Computed values

tellurium-I, uniaxially strained by -1.6% along [11-20] by PBEsol -> volume 31.5 A^3/atom; vs measured: unstrained Te (P3221): volume = 33.77 Å³/atom (diffraction)
AlTaO4 (Pbcn), +1% uniaxial strain along [010] by PBEsol -> volume 10.1 A^3/atom; vs measured: unstrained AlTaO4 (Pbcn): volume = 10.06 Å³/atom (diffraction)
AuGaSeTe (R3m) by PBE+D3(BJ) -> volume 25.0 A^3/atom
ZrCl4 (P2/c), +2.4% biaxial strain in the (010) plane, other dimensions held by LDA -> theoretical energy band gap 3.47 eV
HfNbZrTiO8 (I-4) by PBE (remark: doubtful) -> DOS near EF (about ±0.4 eV) 0.347 states/eV per atom, spin polarization near EF 29.41 %
antimony telluride (R-3m) by PBE+D3(BJ) -> volume 31.5 A^3/atom; vs measured: volume = 31.24 Å³/atom (diffraction)
cubic double perovskite strontium nickel molybdate by RPBE (remark: doubtful: it includes the strain energy of another functional's geometry) -> E_form -2.15 eV/atom; vs measured: Sr2NiMoO6 (I4/m): formation enthalpy = -2418 kJ/mol, or -2.506 eV/atom (powder, 298.15 K, drop solution calorimetry)
Si2CGe (Pm) by PET-OMat-S (machine-learned potential) -> E_form 0.71 eV/atom
WMo2VSe8 (P-6m2), ε_biax = +0.5% in the (0001) plane by PBE -> magnetization M 0.07 μB/atom
SnGe2Te3 (Cm), ε_biax = -2% in the (100) plane by HSE06@PBE -> theoretical smallest valence-to-conduction band gap at the same k-point 0.422 eV
MnFePtNi (Pmmm) by SevenNet-l3i5 (machine-learned potential) -> modulus of rigidity (Hill average) 55.11 GPa, VRH Young's modulus 148.0 GPa
ordered Sn0.3Ge0.4Si0.3 (Cm) by PBEsol -> E_form 0.08 eV/atom
TaWTe4 (P-6m2) by rev-vdW-DF2 -> nearest-neighbor distance averaged over all atoms 2.771 angstrom, cell length a 3.614 angstrom, c-axis length 14.05 angstrom, average nearest-neighbor distance at the 3-coordinate Te site 2.771 angstrom
HT-clinoenstatite magnesium metasilicate by vdW-DF-cx -> theoretical energy band gap 4.54 eV; vs measured: MgSiO3 (enstatite, Pbca): band gap = 8.8 eV (300 K, normal-incidence specular reflectance)
tetragonal perovskite barium titanate, uniaxially strained by -2.4% along [110] by rigid-ion Morse (force field) (remark: doubtful) -> volume 12.7 A^3/atom; vs measured: unstrained BaTiO3 (P4mm): volume = 12.81 Å³/atom (298 K, diffraction)
PdTaNbSe6, sheet, +2.4% biaxial strain in its plane by LDA -> nearest-neighbor distance averaged over all atoms 2.513 angstrom, distance between the outermost atomic planes 3.816 angstrom, minimum first-shell distance around Pd 2.434 angstrom, distance from Pd to its farthest first-shell neighbor 2.450 angstrom